[the Hubbard-I limit (on PBEsol, with multiplets scaled to measurement)] Ba₃Sm₄O₉ (space group R3, rhombohedral): valence of the f ion in the Hubbard-I limit = 3, energy cost of promoting an electron from the occupied bands into the f states within Hubbard-I = 4.3 eV
[the Hubbard-I limit (on PBEsol, with multiplets scaled to measurement)] Na₃TmSb₂ (space group Ia-3, cubic): valence of the f ion in the Hubbard-I limit = 3, energy cost of promoting an electron from the occupied bands into the f states within Hubbard-I = 2.0 eV